Computed values

compound & space group & case & functional & remark & result & experimental value \\
\hline
Y₆SnSiC₂ & Fm3̄m, No. 225 & - & r2SCAN meta-GGA & - & unit-cell edge length a 9.688 angstrom; mass density 5.144 g/cm^3; mean NN distance 2.623 angstrom; average distance from Y to its 2 nearest neighbors 2.422 angstrom & - \\
La6AsP3 & Cm & - & HSE06 hybrid DFT & - & enthalpy of formation -1.43 eV per atom & - \\
MgTaIr₂ & P4/mmm, No. 123 & - & DFT-LDA & - & atomic volume 15.0 Å³ per atom & - \\
LiY2AuO2Te2 & P-4m2 & +2.4% uniaxial strain along [100], other dimensions held & HISS & - & lowest zone-center optical phonon frequency (negative if imaginary) 29.24 cm-1 & - \\
MoRu₄Co & R3, No. 146 & biaxial ε∥ = +1.6%, (0001) plane & vdW-DF2 & - & electronic density of states near the Fermi level (within about 0.2 eV) 1.227 states/eV per atom & - \\
YAgGa & P6₃/mmc, No. 194 & - & MS-PBEl & - & atomic volume 21.3 Å³ per atom & - \\
BSeF & P3m1, No. 156 & - & rev-vdW-DF2 & - & C33 32.84 GPa; C44 7.91 GPa; ν (Hill average) 0.206 & - \\
Ca₂Ti₂SnSiO₁₀ & C2, No. 5 & - & PET-OMAD-S (machine-learned potential) & - & atomic volume 12.3 Å³ per atom & - \\
MgZnSe2 & R3m & +1.5% biaxial strain in the (0001) plane & GLLB-SC & - & calculated Eg^dir 2.721 eV & - \\
LaAuO₂ & R3̄m, No. 166 & biaxial ε∥ = +0.5%, (0001) plane & HSE06 hybrid DFT & - & unit-cell edge length a 3.890 angstrom; cell parameter along the c axis 17.82 angstrom; mass density 7.848 g/cm^3; mean NN distance 2.111 angstrom; shortest Au nearest-neighbour distance 2.000 angstrom; longest Au bond length in the first coordination shell 2.000 angstrom & - \\
MgScAg₂ & Fm3̄m, No. 225 & - & rSCAN & - & atomic volume 18.9 Å³ per atom & - \\
CsClF₆ & R3̄, No. 148 & - & r2SCAN meta-GGA & - & low-frequency dielectric constant 8.5 & - \\
Ba4CaTe5 & R-3m & - & PET-OMat-S (machine-learned potential) & - & bulk modulus 29 GPa & - \\
L12 Ni₃Fe & Pm3̄m, No. 221 & - & r2SCAN meta-GGA & - & unit-cell edge length a 3.514 angstrom; mass density 8.876 g/cm^3; mean NN distance 2.485 angstrom; shortest Fe nearest-neighbour distance 2.485 angstrom; longest Fe bond length in the first coordination shell 2.485 angstrom & a = 3.54 Å (L1_2) \\
Cd2Mg3ZnSe6 & P1 & - & MACE-MPA-0 (machine-learned potential) & - & bulk modulus 45 GPa & - \\
ScSnIO₆ & P312, No. 149 & biaxial ε∥ = +2.4%, (0001) plane & r2SCAN meta-GGA & - & unit-cell edge length a 5.488 angstrom; cell parameter along the c axis 5.001 angstrom; mass density 4.920 g/cm^3; mean NN distance 1.999 angstrom; shortest O nearest-neighbour distance 1.903 angstrom; longest O bond length in the first coordination shell 2.141 angstrom & - \\
ordered Ba₀.₅Sr₀.₅F₂ & P4/nmm, No. 129 & SL with (m, n) = (2, 2) & DFT (PBEsol) & - & average high-frequency dielectric constant 2.357; directionally averaged lattice thermal conductivity κL at 300 K 4.662 W m⁻¹ K⁻¹; 300 K lattice thermal conductivity (LTC) transverse to the c axis 4.984 W m⁻¹ K⁻¹; lattice thermal conductivity parallel to c (300 K) 4.020 W m⁻¹ K⁻¹; average lattice thermal conductivity of the isotopically pure crystal at 300 K 4.669 W m⁻¹ K⁻¹; direction-averaged n(0) 1.535 & - \\
Ta₆PtAg & Pm3̄, No. 200 & - & DFT (PBEsol) & doubtful: the average over energy may be far from the value at the Fermi level itself, and can even change the other way & electronic density of states near the Fermi level (within about 0.2 eV) 1.113 states/eV per atom & - \\
NiVP₂ & P6₃/mmc, No. 194 & - & SevenNet-l3i5 (machine-learned potential) & without LO-TO splitting & maximum zone-center phonon frequency (no LO-TO splitting) 348 cm-1 & - \\
InTaO4 & P21/c & - & r2SCAN meta-GGA & - & atomic volume 12.1 Å³ per atom & InTaO4 (P2/c): volume 11.98 Å³/atom (diffraction) \\
ScMoN₃ & Ama2, No. 40 & biaxial ε∥ = +3%, (100) plane & HSE06 hybrid DFT & - & unit-cell edge length a 3.499 angstrom; b-axis length 14.71 angstrom; cell parameter along the c axis 5.223 angstrom; mass density 4.518 g/cm^3; mean NN distance 1.896 angstrom; shortest N nearest-neighbour distance 1.766 angstrom & - \\
cubic calcium metagermanate perovskite & Pm3̄m, No. 221 & - & HISS & - & calculated band gap 4.12 eV & - \\
AuInGe & F4̄3m, No. 216 & - & r2SCAN meta-GGA & - & mass density 9.577 g/cm^3; mean NN distance 2.787 angstrom; unit-cell edge length a 6.436 angstrom; average nearest-neighbor distance at the 4-coordinate Au site 2.787 angstrom & - \\
CaLa2Pt3 & P4/mmm & - & HSE06 hybrid DFT & - & calculated band gap 0.00 eV & - \\